Simulation summary

Crystal	Space group	Method	Remark	Formation energy per atom [eV per atom]	experiment
tin silicide (SnSi₂)	P3m1, trigonal	revPBE	doubtful: it includes the strain energy of another functional's geometry	0.20	-
ordered Hf₀.₅Zr₀.₅O₂	Pc, monoclinic	PBE	-	-3.49	-
Fe-Ir-Pt-Ni compound FeIr₃PtNi₃	P4̄m2, tetragonal	PET-OMat-S (machine-learned potential)	-	-0.01	-
cadmium hafnium zirconium oxide (Cd₂HfZrO₆)	Fm3̄m, cubic	PBE	doubtful: it includes the strain energy of another functional's geometry	-2.22	-
Sn₂GeC	Pmm2, orthorhombic	SCAN	-	0.66	-
Mg3GaN	Pm-3m	r2SCAN	-	-0.48	-
PbSrHfTiO6	Pmm2	SevenNet-l3i5 (machine-learned potential)	-	-2.84	-
MoTe2	Pnnm	WC	doubtful: it includes the strain energy of another functional's geometry	-0.17	MoTe2 (P21/m): formation enthalpy -84 kJ/mol, or -0.2902 eV/atom (powder, 298.15 K, quoted from O'Hare and Hope)
CsVAs₂Te₇	C2, monoclinic	MACE-MPA-0 (machine-learned potential)	-	-0.19	-
Mg2Cd2SSeTe2	Pmm2	PBEsol	doubtful: it includes the strain energy of another functional's geometry	-0.75	-
ordered Sn₀.₃Ge₀.₃Si₀.₄	Imm2, orthorhombic	PET-OMAD-S (machine-learned potential)	-	0.10	-
Zn₂SiGeP₄	Pc, monoclinic	LDA	-	-0.27	-
titanium vanadium oxide (TiVO₄)	I4̄m2, tetragonal	PBEsol	doubtful: it includes the strain energy of another functional's geometry	-2.84	-
RbAsF6	R-3	r2SCAN+D4	-	-2.67	-
TiPtSi2	Pmmm	PET-MAD-S 1.6 (machine-learned potential)	doubtful	-0.62	-
lanthanum yttrium aluminum oxide (LaYAl₂O₆)	P4/mmm, tetragonal	BLYP	doubtful: it includes the strain energy of another functional's geometry	-3.34	-
PbSnO3	Pnma	PBEsol	-	-1.50	-
K6SbPTe8	Amm2	r2SCAN	-	-0.79	-
FeCo2Pd	P4mm	WC	doubtful: it includes the strain energy of another functional's geometry	0.04	-
rubidium scandium fluoride (RbScF₄)	P4/mbm, tetragonal	LAK	doubtful: it includes the strain energy of another functional's geometry	-3.95	-
SrBaRu2O6	I-42m	LDA	doubtful: it includes the strain energy of another functional's geometry	-2.22	-
ordered Sn₀.₅Ge₂.₅C	P3m1, trigonal	LDA	-	1.11	-
barium aluminum hafnium oxide (BaAl₂HfO₆)	I4̄2m, tetragonal	PBEsol	-	-2.96	-
lead zirconium selenide (PbZrSe₃)	R3m, rhombohedral	optB88-vdW	-	-1.01	-